First-principles data

Compound; Symmetry; Case; Method; Remark; Result; expt.
wurtzite gallium(III) phosphide; P6₃mc; biaxially strained by -0.75% in the (0001) plane; HSE06@PBE; -; calculated minimum vertical band gap 2.173 eV; GaP (P63mc): band gap = 2.19 eV (nanostructure, film, 10 K, photoluminescence excitation)
orthorhombic dimolybdenum carbide; -; -; PBE; -; volume 13 Å3/atom; -
MgZnPI; -; sheet, in-plane uniaxial ε = +1%, ⊥ shortest lattice translation; HSE06@PBE; -; calculated minimum vertical band gap 1.928 eV; -
Ga₈Te₃Se₃S₂; Pm; -; PBE+D3; doubtful: it includes the strain energy of another functional's geometry; formation energy from the elements -0.5 eV per atom; -
Be; Im-3m; -; PET-OMAD-S (machine-learned potential); -; "polycrystalline shear modulus in the Voigt-Reuss-Hill approximation 49.48 GPa; Young's modulus E in the Hill approximation 130.0 GPa; E − E_hcp 87.91 meV/atom; Hill-averaged Poisson ratio 0.314"; "Be (hcp, P63/mmc): shear modulus = 143 GPa, Young's modulus = 287 GPa; Be (hexagonal, P63/mmc): Poisson's ratio = 0.05"
NbFeSb; F-43m; -; PBEsol0; -; calculated bandgap energy 2.0 eV; band gap = 0.51 eV (at an unstated temperature, from high-temperature transport measurements)
WAl₅; P6₃22; uniaxial strain ε = +1.6% along [0001]; r²SCAN; -; "a-axis lattice constant 4.851 Å; lattice parameter c 8.967 Å; calculated density 5.793 g cm⁻³; average nearest-neighbor distance 2.761 Å; shortest center-to-vertex distance in the Al coordination polyhedron 2.759 Å; longest center-to-vertex distance in the Al coordination polyhedron 2.833 Å"; unstrained WAl5 (δ, hexagonal, P63): density = 5.71 g/cm³ (X-ray)
HfZrTi₂O₈; Pm; uniaxial strain ε = +2% along [001]; GLLB-SC; -; calculated minimum vertical band gap 6.019 eV; -
rutile ferrous fluoride; -; uniaxial strain ε = -0.5% along [001]; PBE; without LO-TO splitting; highest optical phonon frequency at Γ 464 cm⁻¹; unstrained FeF2 (P42/mnm): highest zone-centre phonon = 494 cm⁻¹ (Raman)
PbBi; Fm3̄m; -; MS2; -; volume 32 Å3/atom; -
In₂GaP₂Sb; P3m1; -; LDA; -; calculated bandgap energy 0.0 eV; -
VSnSe₄; -; sheet, εyy = +2%, other strain components zero, y in-plane and ⊥ shortest lattice vector; WC; doubtful; "DOS spin polarization near EF 54.03 %; largest on-site spin moment 1.067 μ_B"; -